DFT results

AlB2-type TaB$_2$ (P6/mmm, No. 191)
functional: DFT-r2SCAN
formation energy from the elements: -0.68 eV per atom
measured: formation enthalpy -194.7 kJ/mol (298 K, calorimetry)